Calculated properties

Task: estimate the HSE result for a freestanding sheet of FeC2N2Te2 (space group C2/m) (2L) (remark: doubtful).
Answer: ionization potential 5.03 eV

Q: What does SCAN give for a film, in (11-20) orientation, of Na2HCl (~7 Å thick ({110} of the parent cubic lattice), outermost Cl replaced by I)?
A: The electron affinity is 1.66 eV.

Task: estimate the r²SCAN result for Si7C (space group P-43m).
Answer: average DOS within approximately ±0.4 eV of the Fermi level 0.065 states/eV per atom, ω_max(Γ) of the simulation cell 592.2 cm-1 and enthalpy of mixing ΔH_mix with respect to pure Fd-3m carbon and Fd-3m silicon 170.3 meV/atom

Q: What does PBE+D3 give for a freestanding sheet of In2SeS (space group R3m) (4L)?
A: The computed electronic band gap is 0.69 eV.

Task: estimate the rSCAN result for a fcc hafnium(110) slab (9.4 Å thick layer) (remark: doubtful: it includes the strain energy of another functional's geometry).
Answer: surface formation energy 1.84 J/m2

Q: What does GGA-PBEsol give for a (100) slab of Cs2S3 (dicesium trisulfide) (space group Cmc21) (7.6 Å thick layer)?
A: The computed electronic band gap is 1.72 eV.

Q: What does r²SCAN give for Mn substituting for Mo in MoB (space group C2/c) (1 in 14)?
A: The cell length a is 3.155 Å, the lattice parameter b is 8.453 Å, the cell length c is 3.076 Å, the average distance from the dopant site to its 7 nearest neighbors is 2.317 Å and the volume change per atom is -0.744 %.

Q: What does GGA-PBEsol give for Ti substituting for Zr in ZrNi4Zn (space group F-43m) (1 in 4)?
A: The average DOS within approximately ±0.4 eV of the Fermi level is 0.712 states/eV per atom.

Task: estimate the PBE+D3(BJ) result for a neutral S vacancy (site 4 of 7) in NbW3S7Se (space group P3m1) (36-atom cell, from the pure elements).
Answer: defect formation energy 2.91 eV

Q: What does LDA give for InAl3Cd2O8 (space group R-3m)?
A: The ΔHf is -2.66 eV per atom.

Task: estimate the r²SCAN result for WSSe (space group R3m).
Answer: computed minimum direct band gap 1.933 eV
Experimentally, WSSe (alloy, P63/mmc) has an optical gap of 1.77 eV (1 layer, micro-photoluminescence peak).

Q: What does GGA-PBEsol give for In6P5As (space group C222)?
A: The G_VRH is 31.75 GPa and the aggregate Young's modulus Y (VRH) is 82.10 GPa.